DFT results

compound  symmetry  system  functional  remark  result  experiment
Zn₃CdSe₄  Amm2  -  TASK  -  calculated lowest direct bandgap 2.605 eV  Zn3CdSe4 (alloy, F-43m): band gap = 2.46 eV (film, 15 K, photoluminescence)
ScO₂  Immm  -  SOGGA11-X  -  calculated lowest direct bandgap 7.226 eV  -
InAl₂P₃  I4̄m2  pressurized to 8 GPa  DFT-HSE06  -  calculated lowest direct bandgap 2.420 eV  -
GaAlN₂  R3̄m  +2.25% strain applied along the [0001] axis  B1WC  -  calculated lowest direct bandgap 3.617 eV  -
Bi₂WO₆  Aea2  pressurized to 8 GPa  DFT-HSE06  -  calculated lowest direct bandgap 2.774 eV  -
MoSiGe  P3₂12  -  DFT-HSE06  -  calculated lowest direct bandgap 0.962 eV  -
Cu2TlAlOSe3  P1  -  r2SCAN+D3(BJ)-ATM  doubtful: the gap is so narrow that the bands may be crossed or inverted  calculated lowest direct bandgap 0.030 eV  -
Mg₂HgZnS₄  P3m1  pressurized to 2 GPa  DFT-HSE06  -  calculated lowest direct bandgap 2.216 eV  -
Ba2AlTaO6  Fm-3m  -  DFT-r2SCAN  -  calculated lowest direct bandgap 4.138 eV  -
GeSi₄C₄Sn  I4̄  uniaxial strain ∥ [001]: +1.5%, transverse dimensions constant  DFT-HSE06  -  calculated lowest direct bandgap 1.811 eV  -
M-type LuTaO₄  C2/c  -  HSEsol  -  calculated lowest direct bandgap 5.698 eV  -
SiSe2  C222  -  SCAN+rVV10  -  calculated lowest direct bandgap 1.346 eV  -
NaBiS2  R3m  -  LC-ωPBE  -  calculated lowest direct bandgap 6.679 eV  NaBiS2 (alloy, Fm-3m): band gap = 1.4 eV (nanostructure, optical absorption)
MgTiSe₃  R3̄  same cell size and shape as MgSiSe₃  DFT-PBEsol  -  calculated lowest direct bandgap 0.577 eV  -
cubic antiperovskite Ca₃GeO  -  uniaxial strain ∥ [001]: +1.5%, transverse dimensions constant  SCAN0  -  calculated lowest direct bandgap 1.304 eV; strain energy 1.815 meV/atom; axial stress under uniaxial loading (tensile positive) 1.851 GPa  unstrained Ca3GeO (Imma): band gap = 0.8 eV (powder, diffuse reflectance)
LiAgSe  Cmme  same cell size and shape as LiAgS  rSCAN  -  calculated lowest direct bandgap 2.501 eV  -
SnBi2Te4  R-3m  -  DFT-HSE06  -  calculated lowest direct bandgap 0.845 eV  -
Cd₂OS  P3m1  pressurized to 1 GPa  r2SCANh  -  calculated lowest direct bandgap 0.515 eV  -
GeSnO4  Cc  -  DFT-HSE06  -  calculated lowest direct bandgap 4.533 eV  -
AgAlS2  C2  -  DFT-HSE06  -  calculated lowest direct bandgap 2.678 eV  AgAlS2 (I-42d): band gap = 3.13 eV (single crystal, room-temperature gap)
AlSBr  C2/m  -  DD-r2SCANH  -  calculated lowest direct bandgap 5.496 eV  -
Cs₂LaBiS₄  P2/m  -  PBEsol+D3(BJ)  -  calculated lowest direct bandgap 2.223 eV  -
In2Al3N5  R3m  at 20 GPa  evGW@r2SCAN  -  calculated lowest direct bandgap 2.689 eV  -
CsRbTlInO₄  P2/m  -  DFT-HSE06  -  calculated lowest direct bandgap 2.634 eV  -
KRbCu2ZrTe4  P2  -  DD-RSH-CAM  -  calculated lowest direct bandgap 2.481 eV  -
KSrHgAs  F4̄3m  -  DFT (LDA)  -  calculated lowest direct bandgap 0.814 eV  -
beta-Ge₃N₄  P6₃/m  -  DFT-HSE06  -  calculated lowest direct bandgap 3.720 eV  -
Sr2SbH  P4/nmm  -  HSE12  -  calculated lowest direct bandgap 1.944 eV  -
Ag₂CdGeCl₆  R3  same cell size and shape as Ag₂PbGeCl₆  B3PW91  -  calculated lowest direct bandgap 4.157 eV  -
KCsO  P4/nmm  -  TASK  -  calculated lowest direct bandgap 3.648 eV  -
Te2Se  R3m  -1.2% biaxial strain in the (0001) plane  GW (G0W0@HSE06)  -  calculated lowest direct bandgap 1.077 eV  -
CaGeTe₂  Pm  -  DFT-PBEsol  -  calculated lowest direct bandgap 1.016 eV  -